Calculated properties

ordered Sn0.5Si0.25Ge0.25 (P-4m2)
functional: GFN1-xTB (tight binding)
energy of mixing ΔE_mix (reference states: SiGe3 and Sn3Si, both in space group P-4m2): -105.7 meV/atom

HfSTe (P-6m2)
functional: PBE+D3(BJ)
electronic DOS in a window of about ±0.4 eV centered on the Fermi energy: 0.559 states/eV per atom

niobium(IV) sulfide (P6_3/mmc), neutral vacancy on the S sublattice, 24-atom cell
functional: DFT (LDA)
remark: doubtful
electronic DOS in a window of about ±0.4 eV centered on the Fermi energy: 0.561 states/eV per atom

Pt3PdGe2Si2 (Pm), Al-on-Ge substitution (next to 2 Ge, 2 Pd and 4 Pt), 25% Al
functional: DFT-PBE
electronic DOS in a window of about ±0.4 eV centered on the Fermi energy: 0.249 states/eV per atom

Si2GeO6 (C222)
functional: PBE+D3
V/N: 14.7 Å^3/atom

Sb4Se3Te3 (C2/m), sheet, 2 layers
functional: DFT (LDA)
computed direct band gap: 0.319 eV

CuInTe2 (I-42d), (110) surface, 4.3 Å film
functional: hybrid DFT (HSE06)
computed direct band gap: 1.857 eV
observed: bulk CuInTe2 (I-42d): band gap = 1.06 eV

HgZnSeTe (R3m), (11-20) surface, 4.2 Å film
functional: DFT-PBE
remark: doubtful: it includes the strain energy of another functional's geometry
specific surface energy: 0.14 J/m^2

CdInAlS4, neutral S vacancy (next to 3 Cd and 1 In) in a sheet, 28-atom cell
functional: DFT-PBE
vertical distance between the top and bottom atoms: 9.445 Å
mean outward displacement of first-shell atoms from the defect site: -0.219 Å
maximum change in position of a host atom: 0.952 Å

InGa2PSb2 (I-4m2), (100) surface, 8.5 Å film
functional: LAK
ionisation energy: 4.59 eV

(11-20) ordered InP0.5As0.5 surface (R3m), 10.6 Å film
functional: hybrid DFT (HSE06)
ionisation energy: 5.41 eV

GeSi2N4 (P2_1/m), neutral vacancy on the N sublattice (site 1 of 4), 28-atom cell
functional: DFT (LDA)
remark: doubtful
total spin magnetic moment of the cell: 0.291 Bohr magnetons
largest atomic spin magnetic moment: 0.115 Bohr magnetons

ordered Hf0.5Ti0.5Si (Pmc2_1)
functional: DFT-PBE
E_f: -0.77 eV per atom

ordered MoS1.25Se0.75 (P3m1)
functional: PBE0@PBE
computed maximum bandgap in the neighbourhood of the Fermi energy: 1.667 eV
computed energy separation between the highest filled and lowest empty states: 1.667 eV

ordered InAs0.5Sb0.5 (P3m1), neutral Sb on the In site (next to 1 As and 3 Sb), 36-atom cell
functional: DFT (LDA)
remark: doubtful
total spin magnetic moment of the cell: 0.232 Bohr magnetons
largest atomic spin magnetic moment: 0.064 Bohr magnetons

Zn6AsP2Br3 (P2)
functional: DFT-PBEsol
remark: doubtful: the cell and its end members may not have kept one structure
energy of mixing ΔE_mix (reference states: Zn2AsBr and Zn2PBr, both in space group P2): -5.992 meV/atom

Ti3WAl8 (Amm2), neutral Al on the Ti site (site 3 of 3), 36-atom cell, from the pure elements
functional: DFT-PBEsol
defect formation enthalpy ΔHf: 1.46 eV

Mg2Zn5O7 (R3m), Al-on-Mg substitution (site 2 of 2), 1 in 6
functional: DFT (r2SCAN)
substitution energy: 0.01 eV

L12 Pt3Fe
functional: DFT-PBEsol
remark: doubtful
electronic DOS in a window of about ±0.4 eV centered on the Fermi energy: 1.017 states/eV per atom
spin polarisation near the Fermi level: -33.26 %

(001) cubic nickelous oxide surface, 6.3 Å film
functional: vdW-DF-cx
remark: not the ground state; doubtful
vacuum work function: 4.39 eV
observed: NiO (NaCl type, Fm-3m): work function = 5.55 eV

AlSn7Te8 (I4/mmm), far pair
functional: DFT (LDA)
computed energy separation between the highest filled and lowest empty states: 0.000 eV

(11-20) ordered NiSb0.5As0.5 surface (P-6m2), 7.5 Å film
functional: DFT (LDA)
remark: doubtful: it includes the strain energy of another functional's geometry
specific surface energy: 1.24 J/m^2

Sb6SSe4Te4, freestanding sheet
functional: r2SCAN+D3(BJ)-ATM
remark: doubtful
electron affinity: 4.50 eV

Sr2TiSnO6 (P4/mmm)
functional: DFT (r2SCAN)
V/N: 12.7 Å^3/atom